[r²SCAN] rhombohedral perovskite LaCoO3 (remark: doubtful): V/N = 11.4 Å³ per atom; vs experiment: LaCoO3 (Pm-3m): volume 11.15 Å³/atom (diffraction)